RbCdBr3 (Pnma): calculated and measured properties

Formation energy
- calculated, HSEsol: -1.388 eV/atom
- calculated, r2SCAN meta-GGA: -1.467 eV/atom
- calculated, r²SCAN+rVV10: -1.463 eV/atom
- calculated, DFT (PBE): -1.253 eV/atom
- lab: -727 kJ/mol, or -1.507 eV per atom (formation enthalpy, by solution calorimetry)

Density
- calculated, r²SCAN+rVV10: 4.73 g/cm³
- calculated, HSEsol: 4.71 g/cm³
- calculated, DFT (PBE): 4.3 g/cm³
- calculated, r2SCAN meta-GGA: 4.54 g/cm³
- lab: 4.68 g/cm³ (NH4CdCl3 type)